DFT results

formula, symmetry, system, functional, remark, result, experimental value
MoZn3, No. 221, -, PET-OMat-S (machine-learned potential), -, formation energy -0.03 eV per atom, -
MoCu3Zn2, No. 123, -, LAK, -, density of states within about 0.2 eV of the Fermi level 0.417 states/eV per atom, -
CdCuTeF, No. 129, -, LAK, -, density of states within about 0.2 eV of the Fermi level 0.225 states/eV per atom, -
YBiO2I2, No. 99, -, GW (G₀W₀@r2SCAN), -, calculated band gap 3.20 eV, -
orthorhombic ZnAs, -, at 4 GPa, HSE06, -, calculated band gap 1.06 eV, ZnAs (Pbca) at ambient pressure: band gap 0.9 eV (diffuse reflectance)
AgCuF6, No. 148, "+2.4% biaxial strain in the (11-20) plane, other dimensions held", AM05, "doubtful: a missing or small moment may come from starting with too little spin, or none", largest spin moment on one atom 0.000 μB, -
Pd3Se2, No. 155, -, HSE06, -, volume 18.8 Å³ per atom, -
ZrNi2P2, No. 164, -, PET-OMat-S (machine-learned potential), -, elastic constant C44 51.98 GPa; Poisson's ratio (Hill average) 0.333; longitudinal speed of sound in a polycrystal 6.114 km/s; transverse speed of sound in a polycrystal 3.060 km/s; elastic Debye temperature 419.3 K, -
Zr2PtSi2, Immm, -, LDA, -, volume 16.3 Å³ per atom, -
HgBiOSe, C2, -, r²SCAN, -, lowest optical phonon at the zone centre (negative if imaginary) 15.89 cm⁻¹; mean electronic relative permittivity 9.869; long-wavelength refractive index (mean over directions) 3.142, -
Ga9NAs8, P31m, -, HSE06, -, calculated smallest direct gap 0.405 eV, -
MgPbCdZnTe4, P2/m, -, PBEsol, -, lowest optical phonon at the zone centre (negative if imaginary) -30.14 cm⁻¹, -